Simulation summary

With hybrid DFT (HSE06), we obtain for Sr2ScO3F (I4mm, no. 107) a theoretical min. direct gap of 5.51 eV.
Calculations on CsCdAuSe2 (Cmme) with hybrid DFT (HSE06) yield a theoretical min. direct gap of 3.08 eV.
With hybrid DFT (HSE06), we obtain for Ca4TiN4 (P-1) a theoretical min. direct gap of 2.62 eV.
With hybrid DFT (HSE06), we obtain for LaInTe2 (R-3m, no. 166) a theoretical min. direct gap of 1.56 eV.
Calculations on Ba2SrTeO6 (R-3, no. 148) with hybrid DFT (HSE06) yield a theoretical min. direct gap of 5.52 eV.
With hybrid DFT (HSE06), we obtain for Ag3TeI (Pmm2, no. 25) a theoretical min. direct gap of 1.05 eV.
Calculations on AgCaF3 (R3c, no. 161) with hybrid DFT (HSE06) yield a theoretical min. direct gap of 4.41 eV.
With hybrid DFT (HSE06), we obtain for LiMg4Sb3 (R-3m, no. 166) a theoretical min. direct gap of 1.76 eV.
With hybrid DFT (HSE06), we obtain for Fr4CdP2 (R-3m) a theoretical min. direct gap of 1.27 eV.
Calculations on Li3MgZn2Sb3 (Imm2, no. 44) with hybrid DFT (HSE06) yield a theoretical min. direct gap of 1.62 eV.
As measured, LuVO4 (I41/amd) has a band gap of 3.76 eV (optical absorption). With hybrid DFT (HSE06), we obtain for scheelite lutetium orthovanadate a theoretical min. direct gap of 4.18 eV.
With hybrid DFT (HSE06), we obtain for GdIrH6 (F-43m, no. 216) a theoretical min. direct gap of 4.67 eV and a D_calc of 7.11 g/cc.
With DFT (r2SCAN), we obtain for scandium carbodiimide (Sc2(CN2)3) (C2/m, no. 12) a theoretical min. direct gap of 2.95 eV.
Calculations on HgW2S4 (P-6m2, no. 187) with hybrid DFT (HSE06) yield a theoretical min. direct gap of 2.25 eV.
With hybrid DFT (HSE06), we obtain for Ca2NI (R-3m, no. 166) a theoretical min. direct gap of 3.46 eV.
With hybrid DFT (HSE06), we obtain for delafossite LaCuO2 (R-3m, no. 166) a theoretical min. direct gap of 3.94 eV.
Calculations on ordered K0.4Na0.6AuH3 (C2/m, no. 12) with hybrid DFT (HSE06) yield a theoretical min. direct gap of 1.34 eV.
With hybrid DFT (HSE06), we obtain for Sr2Mn2CuAs3 (P63/mmc, no. 194) a theoretical min. direct gap of 1.48 eV.
Calculations on tungsten oxytribromide (WOBr3) (P-1, no. 2) with hybrid DFT (HSE06) yield a theoretical min. direct gap of 1.16 eV.
Calculations on CuGeSe2Br (Pmn21) with hybrid DFT (HSE06) yield a theoretical min. direct gap of 0.42 eV.
Calculations on NiRhP3S (Pc) with hybrid DFT (HSE06) yield a theoretical min. direct gap of 0.93 eV.
With hybrid DFT (HSE06), we obtain for Th2O3Te (P4/nmm) a theoretical min. direct gap of 1.80 eV.
Calculations on Na3Ag3Sb2 (R-3m) with hybrid DFT (HSE06) yield a theoretical min. direct gap of 0.97 eV.
Calculations on AuInO2 (R-3m) with hybrid DFT (HSE06) yield a theoretical min. direct gap of 2.43 eV.